DFT results

witherite (BaCO3) / PBEsol / density 4.405 g/cm³ / mean distance to the nearest neighbour 1.580 Å / lattice constant a 6.334 Å / lattice constant b 5.292 Å / lattice constant c 8.878 Å / mean distance from the Ba site to its 12 nearest neighbours 2.887 Å; vs measured: density = 4.3 g/cm³ (synthetic), a = 6.434, b = 5.316, c = 8.906 Å (diffraction, on the paper's own axes)
NiFe [#141] / PBE / density 8.359 g/cm³ / mean distance to the nearest neighbour 2.513 Å / lattice constant a 3.553 Å / lattice constant c 7.209 Å / mean distance from the Fe site to its 12 nearest neighbours 2.525 Å; vs measured: NiFe (tetrataenite, P4/mmm): density = 8.28 g/cm³